Simulation summary

Q: What does PET-OMat-S (machine-learned potential) give for chalcopyrite AgInSe2 (+0.5% biaxial strain in the (110) plane) (remark: without LO-TO splitting)?
A: The highest Γ-point phonon frequency is 190 cm-1.
In the lab, unstrained AgInSe2 (I-42d) shows a highest zone-centre phonon of 219 cm⁻¹ (single crystal, polarised far-infrared reflectivity at room temperature).

Q: What does PBE0 give for CsRb2At3 (P-3m1)?
A: The computed electronic band gap is 4.58 eV.